{"compound": "SnFe7", "space_group": "I4/mmm", "method": "r2SCAN", "cell volume per atom [Å^3/atom]": 12.8}
{"compound": "Co5USi3", "space_group": "P4/mmm", "method": "PET-OMat-S (machine-learned potential)", "cell volume per atom [Å^3/atom]": 12.8}
{"compound": "Ir2V", "space_group": "Cmcm", "method": "r2SCAN", "cell volume per atom [Å^3/atom]": 13.8}
{"compound": "Hg3BeSTe3", "space_group": "Amm2", "method": "SCAN", "cell volume per atom [Å^3/atom]": 28.8}
{"compound": "InPt2Cr", "space_group": "P4/mmm", "method": "r2SCAN", "cell volume per atom [Å^3/atom]": 16.3}
{"compound": "VF4", "space_group": "P21/c", "system": "spins ferromagnetic", "measured": "VF4 (P21/c): volume 12.83 Å³/atom (diffraction)", "method": "vdW-DF-cx", "cell volume per atom [Å^3/atom]": 12.7}
{"compound": "NbP6O12", "space_group": "R-3", "method": "rev-vdW-DF2", "cell volume per atom [Å^3/atom]": 14.4}
{"compound": "PdP2 (palladium diphosphide)", "space_group": "Pa-3", "method": "PET-OMat-S (machine-learned potential)", "cell volume per atom [Å^3/atom]": 15.9}
{"compound": "Ni4PtPd2Co", "space_group": "P4/mmm", "method": "SevenNet-l3i5 (machine-learned potential)", "cell volume per atom [Å^3/atom]": 12.8}
{"compound": "SnAg4Mg", "space_group": "F-43m", "method": "PET-OMat-S (machine-learned potential)", "cell volume per atom [Å^3/atom]": 20.2}
{"compound": "Hg2Cd2SeTe3", "space_group": "Ima2", "method": "Stillinger-Weber (force field)", "cell volume per atom [Å^3/atom]": 32.3}
{"compound": "Pd2B", "space_group": "Pnnm", "system": "-0.8% strain applied along the [010] axis", "measured": "unstrained Pd2B (Pnnm): volume 12.47 Å³/atom (diffraction)", "method": "PET-OMat-S (machine-learned potential)", "cell volume per atom [Å^3/atom]": 12.9}
{"compound": "InRu4Ti", "space_group": "F-43m", "method": "HISS", "cell volume per atom [Å^3/atom]": 15.2}
{"compound": "MoSe2 (molybdenum diselenide)", "space_group": "P-6m2", "system": "at 2 GPa", "method": "GFN1-xTB (tight binding)", "remark": "doubtful: it relaxed to a cell whose proportions differ from the given one's by over 8%", "cell volume per atom [Å^3/atom]": 20.0}
{"compound": "Cr2V2C3", "space_group": "C2/m", "system": "(001)-plane biaxial strain: +0.5%", "method": "MACE-MPA-0 (machine-learned potential)", "cell volume per atom [Å^3/atom]": 9.5}
{"compound": "Al2Si2O7", "space_group": "P2_1/c", "method": "PBEsol", "cell volume per atom [Å^3/atom]": 10.5}
{"compound": "Rh7Ge", "space_group": "Pmm2", "method": "PBEsol", "cell volume per atom [Å^3/atom]": 13.7}
{"compound": "Co3Ti3GeSi2", "space_group": "P-6", "method": "PBEsol", "cell volume per atom [Å^3/atom]": 12.8}
{"compound": "Se2S", "space_group": "P2_1", "system": "at 4 GPa", "method": "r2SCAN+D3(BJ)", "cell volume per atom [Å^3/atom]": 22.6}
{"compound": "In3Al4AsBi6", "space_group": "R3m", "method": "PBEsol", "cell volume per atom [Å^3/atom]": 33.1}
{"compound": "Ag2SrSeTe", "space_group": "P3m1", "method": "HSE06", "cell volume per atom [Å^3/atom]": 27.3}
{"compound": "Li4NiPtSe4", "space_group": "Cm", "method": "PBEsol", "cell volume per atom [Å^3/atom]": 17.6}
{"compound": "NiPt2CoFe6", "space_group": "P4mm", "system": "at 7.5 GPa", "method": "PBEsol", "cell volume per atom [Å^3/atom]": 11.6}
{"compound": "Ge3P4", "space_group": "P-43m", "method": "PET-OMat-S (machine-learned potential)", "cell volume per atom [Å^3/atom]": 20.8}